Computed values

HSE run on magnesium cadmium mercury sulfide (MgCd2HgS4) (space group No. 6) finished: theoretical widest gap near the Fermi level = 2.069 eV, theoretical gap between filled and empty levels = 2.069 eV
HSEsol run on Zn2PN3 (space group Cm), Te substituting for Zn, 1 in 12 finished: theoretical widest gap near the Fermi level = 2.447 eV, theoretical gap between filled and empty levels = 2.447 eV; vs observed: undoped Zn2PN3 (Cmc21): band gap = 4.2 eV (powder, N K-edge X-ray emission and absorption spectroscopy)